Calculated properties

We ran PET-OMAD-S (machine-learned potential) on Mg₇SeTe₆ (R3̄m) and found that its bulk elastic modulus is 50 GPa.

We ran DFT (PBE) on Cs2HfCl6 (Fm-3m) and found that its bulk elastic modulus is 9 GPa.

We ran PBE+D3(BJ) on In₂NP (P4̄m2) and found that its bulk elastic modulus is 87 GPa.

Experimentally, VI2 (P-3m1) has a bulk modulus of 27.4 GPa. When VI₂ (vanadium diiodide) (P3̄m1) is calculated with PET-OMat-S+D3(BJ) (machine-learned potential), the bulk elastic modulus is 23 GPa.

When W2MoN3 (P-6m2) is calculated with MACE-MPA-0 (machine-learned potential), the bulk elastic modulus is 461 GPa.

When 1T-TiSSe (P3m1) is calculated with optB88-vdW, the bulk elastic modulus is 39 GPa.

We ran MACE-MPA-0 (machine-learned potential) on NbMoN₂ (Pmm2) and found that its bulk elastic modulus is 393 GPa.

When K2TaSbO6 (P4/mmm) is calculated with PET-OMat-S (machine-learned potential), the bulk elastic modulus is 161 GPa.

Experiment gives Ag (Fm-3m) a bulk modulus of 105 GPa. We ran DFT (r2SCAN) on Ag (silver) (Fm3̄m) and found that its bulk elastic modulus is 105 GPa.

When Th₃Pb₂ (P4/mbm) is calculated with DFT (PBEsol), the bulk elastic modulus is 80 GPa.

We ran PET-OMat-S (machine-learned potential) on Co₂AgAl (Fm3̄m) and found that its bulk elastic modulus is 150 GPa.

We ran DFT (r2SCAN) on InSn (P6₃/mmc) and found that its bulk elastic modulus is 45 GPa.

When CsScMo₂O₈ (cesium scandium molybdate) (P3̄m1) is calculated with CHGNet 0.3.0 (machine-learned potential), the bulk elastic modulus is 17 GPa.

When Pt₃Zn₅ (Pmm2) is calculated with MACE-MPA-0 (machine-learned potential), the bulk elastic modulus is 133 GPa.

When Pb₄SnTe₅ (I4/mmm) is calculated with GFN1-xTB (tight binding), the bulk elastic modulus is 97 GPa.

When Rb₃Lu₂P₃ (R3̄m) is calculated with PET-OMAD-S (machine-learned potential), the bulk elastic modulus is 25 GPa.

When Ti₃WGe₈ (Amm2) is calculated with SevenNet-0 (machine-learned potential) (remark: doubtful: it relaxed to a cell whose proportions differ from the given one's by over 8%), the bulk elastic modulus is 121 GPa.

When ordered Cs₀.₅K₀.₂₅Li₀.₂₅Cl (P4mm) is calculated with PET-OMat-S (machine-learned potential), the bulk elastic modulus is 11 GPa.

When MgInAlO₄ (Imma) is calculated with SevenNet-0+D3(BJ) (machine-learned potential), the bulk elastic modulus is 154 GPa.

We ran rev-vdW-DF2 on HfSSe (P3̄m1) and found that its bulk elastic modulus is 36 GPa.

In the lab, NbN (Fm-3m) shows a bulk modulus of 292 GPa (single crystal, from measured single-crystal elastic constants). When δ-niobium nitride is calculated with DFT (r2SCAN), the bulk elastic modulus is 321 GPa.

Measurements on Si3N4 (β, P63/m) find a bulk modulus of 234 GPa. We ran PET-OMat-S (machine-learned potential) on willemite-II silicon nitride (I4̄3d) and found that its bulk elastic modulus is 250 GPa.

Experimentally, GaN (P63mc) has a bulk modulus of 187 GPa (wurtzite, high-pressure X-ray diffraction). When wurtzite gallium nitride (P6₃mc) is calculated with DFT (r2SCAN), the bulk elastic modulus is 197 GPa.

When H₄CaMgO₄ (C2/m) is calculated with LDA+U, the bulk elastic modulus is 60 GPa.

We ran PET-OMAD-S (machine-learned potential) on BaBrI (F4̄3m) (under 4 GPa) and found that its bulk elastic modulus is 40 GPa.

In experiments on Al (Fm-3m), the bulk modulus is 75 GPa (pure, soft). When fcc aluminum is calculated with DFT (r2SCAN), the bulk elastic modulus is 93 GPa.

We ran SevenNet-l3i5 (machine-learned potential) on Ag2NiSn (Pmm2) and found that its bulk elastic modulus is 109 GPa.

When TaSbO₅ (Cmcm) is calculated with DFT (PBE), the bulk elastic modulus is 191 GPa.

When VIrSi₂ (Pmc2₁) is calculated with MACE-MPA-0 (machine-learned potential), the bulk elastic modulus is 174 GPa.

Experimentally, ScN (Fm-3m) has a bulk modulus of 221 GPa (powder, synchrotron XRD in a diamond anvil cell to 53.9 GPa). We ran DFT (r2SCAN) on rock-salt scandium nitride and found that its bulk elastic modulus is 214 GPa.

We ran DFT-LDA on ZrSSe (P3m1) and found that its bulk elastic modulus is 39 GPa.

We ran PET-OMat-S (machine-learned potential) on Ca₂CrNiO₆ (P4/mmm) and found that its bulk elastic modulus is 128 GPa.